Simulation summary

LaI3 in P63/m by revPBE+D3 => calculated E_g (direct) 2.266 eV
Nb4 Ru5 Ti1 in No. 123 by WC => DOS near E_F (about ±0.2 eV) 1.048 states/eV per atom
ordered AlP0.2As0.6Sb0.2 in No. 44 by TPSS => calculated E_g (direct) 1.215 eV
lithium tantalate (LiTaO3) in No. 63 by PBEsol => lattice parameter a 6.590 Å, lattice constant b 7.511 Å, lattice constant c 5.629 Å, mass per unit volume 5.623 g/cm^3, average distance from each atom to its closest neighbor 1.901 Å [experimental value: LiTaO3 (R3c): density 7.456 g/cm³ (single crystal, congruent composition)]
C2 Ca3 Hf3 Pb2 in No. 115 by PET-MAD-S 1.6 (machine-learned potential) (remark: without LO-TO splitting) => highest Γ-point phonon frequency 623 cm-1
Co2 Cu1 in No. 139 by LDA => DOS near E_F (about ±0.2 eV) 1.004 states/eV per atom, average Fermi velocity 3.270 10⁵ m/s, spin polarisation in the vicinity of the Fermi level -68.35 %, largest single-site spin moment (m_max) 1.600 μ_B
Fe4PbSi3 in R3 by rSCAN (remark: doubtful: it includes the strain energy of another functional's geometry) => E_form 0.19 eV atom⁻¹
Al1 In1 O3 in No. 161 by MACE-MPA-0 (machine-learned potential) => K_0 167 GPa
cadmium thiogallate (CdGa2S4) in No. 227, at the lattice parameters of CdAl2S4 by PBEsol => effective mass of electrons 0.50 m_e [experimental value: unstrained CdGa2S4 (I-4): electron mass 0.21 m_e (single crystal, along c, 10 K, analysis of measured exciton spectra)]
Bi2 Li3 P1 S6 in No. 164 by rev-vdW-DF2 => effective mass of electrons 0.25 m_e
Mo1 O9 W2 in No. 65 by revTPSS (remark: doubtful: the gap is so narrow that the bands may be inverted) => orientationally averaged effective hole mass (harmonic average) 1.841 m_e
Co4 Fe3 in No. 166, ε_[11-20] = +2.4%, uniaxial by MEAM (force field) => energy relative to the unstrained structure 3.967 meV/atom, uniaxial stress σ (positive in tension) 3.281 GPa
Al3 O6 Sc1 in No. 6 by PBEsol (remark: doubtful) => orientationally averaged effective hole mass (harmonic average) 2.440 m_e
C3 Ti4 in No. 160, ε_[0001] = +1%, uniaxial by PBEsol => lattice parameter a 3.058 Å, lattice constant c 29.52 Å, mass per unit volume 4.741 g/cm^3, average distance from each atom to its closest neighbor 2.083 Å, distance from carbon to the closest atom in its first coordination shell 2.047 Å, longest C bond length in the first coordination shell 2.221 Å
ordered AlP0.5As0.5 in No. 160, ε_[0001] = -3%, uniaxial by PBEsol => wavenumber of the lowest-lying optical phonon at the Brillouin zone centre (negative if imaginary) 80.17 cm-1, average ε_∞ 8.886
Ge2 Ta1 Zr1 in No. 123 by PBEsol => atomic volume 18.6 Å3/atom
Mn1 O6 Se1 Sr2 in No. 12 by PBE+U => lattice parameter a 7.868 Å, lattice constant b 8.006 Å, lattice constant c 5.573 Å, cell angle beta (conventional cell) 134.9 deg
hcp Nb in P63/mmc by PBE => DOS near E_F (about ±0.2 eV) 1.438 states/eV per atom
α-lead(II) oxide in No. 129 by GW (G₀W₀@PBE) => calculated band gap 1.81 eV [experimental value: band gap 1.92 eV (α-PbO litharge, tetragonal)]
TmN in Fm-3m by LDA (remark: not the ground state) => DOS near E_F (about ±0.2 eV) 2.163 states/eV per atom, average Fermi velocity 1.078 10⁵ m/s, spin polarisation in the vicinity of the Fermi level -96.80 %, largest single-site spin moment (m_max) 1.778 μ_B
GeSi4C5 in I-4m2, -1.2% uniaxial strain along [110] by PBEsol => atomic volume 10.6 Å3/atom
O6 Pb1 Sr2 Zr1 in No. 38 by SevenNet-0+D3(BJ) (machine-learned potential) => wavenumber of the lowest-lying optical phonon at the Brillouin zone centre (negative if imaginary) -51.91 cm-1
Ag1 Au4 in No. 12, ε_[010] = +0.5%, uniaxial by PBEsol => atomic volume 16.9 Å3/atom
alpha-PbO2-type germanium dioxide by PBEsol => calculated E_g (direct) 1.897 eV [experimental value: GeO2 (rutile, P42/mnm): band gap 4.68 eV]